{"formula": "NbW3Si8", "sg": "Cmmm", "xc": "MACE-MPA-0 (machine-learned potential)", "volume [Å³/atom]": 13.7}
{"formula": "defect chalcopyrite HgGa2S4", "sg": "I-4, No. 82", "xc": "PET-OMat-S (machine-learned potential)", "volume [Å³/atom]": 23.7, "expt.": "volume = 22.21 Å³/atom (diffraction)"}
{"formula": "orthorhombic As2Sb2SeSTe4", "sg": "Imm2, No. 44", "xc": "GGA-PBEsol", "volume [Å³/atom]": 26.2}
{"formula": "orthorhombic KLaRu2O6", "sg": "Amm2, No. 38", "case": "+4.5% biaxial strain in the (001) plane", "xc": "r2SCAN+rVV10", "volume [Å³/atom]": 12.6}
{"formula": "ZnSiN2", "sg": "P-6m2", "xc": "r²SCAN", "volume [Å³/atom]": 10.0}
{"formula": "cubic Al4As3N", "sg": "P-43m, No. 215", "xc": "r²SCAN", "volume [Å³/atom]": 18.9}
{"formula": "GeSiO4", "sg": "I41md", "case": "+0.75% uniaxial strain along [001]", "xc": "PET-OMat-S (machine-learned potential)", "volume [Å³/atom]": 8.9}
{"formula": "TlAuO", "sg": "Cmme", "xc": "revPBE", "volume [Å³/atom]": 25.4}
{"formula": "trigonal Sc2Ge2Te5", "sg": "P-3m1, No. 164", "case": "+2% biaxial strain in the (0001) plane", "xc": "rev-vdW-DF2", "volume [Å³/atom]": 29.3}
{"formula": "InSb3S6", "sg": "R3m", "xc": "LDA", "volume [Å³/atom]": 22.4}
{"formula": "trigonal Hf2ZrSe6", "sg": "P-31m, No. 162", "xc": "r2SCAN+rVV10", "volume [Å³/atom]": 25.4}
{"formula": "orthorhombic Ag2CdVF7", "sg": "Imma, No. 74", "xc": "PBE+U", "volume [Å³/atom]": 15.6}
{"formula": "monoclinic MgMnOS", "sg": "Cm, No. 8", "case": "+3.6% uniaxial strain along [100]", "xc": "GGA-PBE", "volume [Å³/atom]": 14.3}
{"formula": "trigonal NbGeC2", "sg": "P3m1, No. 156", "xc": "GGA-PBEsol", "volume [Å³/atom]": 12.9}
{"formula": "orthorhombic GeSi2O6", "sg": "C222, No. 21", "xc": "rigid-ion Morse (force field)", "volume [Å³/atom]": 14.9}
{"formula": "rhombohedral IrCo2NiSi8", "sg": "R3m, No. 160", "xc": "SevenNet-l3i5 (machine-learned potential)", "volume [Å³/atom]": 13.6}
{"formula": "rhombohedral In3AlAs4", "sg": "R3m, No. 160", "xc": "PET-OMAD-S+D3(BJ) (machine-learned potential)", "volume [Å³/atom]": 26.0}
{"formula": "NiAs-type CrTe", "sg": "P63/mmc, No. 194", "case": "-1.2% biaxial strain in the (11-20) plane", "xc": "SevenNet-l3i5 (machine-learned potential)", "volume [Å³/atom]": 23.0, "expt.": "unstrained CrTe (P63/mmc): volume = 21.31 Å³/atom (diffraction)"}
{"formula": "hexagonal InGa2P3", "sg": "P63mc, No. 186", "xc": "GFN1-xTB (tight binding)", "volume [Å³/atom]": 23.5}
{"formula": "SiO2", "sg": "P6222", "xc": "non-SCC DFTB (tight binding)", "volume [Å³/atom]": 13.0, "expt.": "volume = 13.23 Å³/atom (diffraction)"}
{"formula": "Ca2TiSiO6", "sg": "P4/mmm", "case": "+0.5% uniaxial strain along [110]", "xc": "rigid-ion Morse (force field)", "volume [Å³/atom]": 10.6, "expt.": "unstrained Ca2TiSiO6 (Fm-3m): volume = 10.17 Å³/atom (diffraction)"}
{"formula": "orthorhombic ScY2Zn8In", "sg": "Pmm2, No. 25", "xc": "GGA-PBE", "volume [Å³/atom]": 19.1}
{"formula": "trigonal Ga4Se3S", "sg": "P3m1, No. 156", "xc": "PBE+D3(BJ)", "volume [Å³/atom]": 23.7}
{"formula": "hexagonal In2GaAlO6", "sg": "P-6m2, No. 187", "case": "+1.2% biaxial strain in the (0001) plane", "xc": "GGA-PBEsol", "volume [Å³/atom]": 11.4}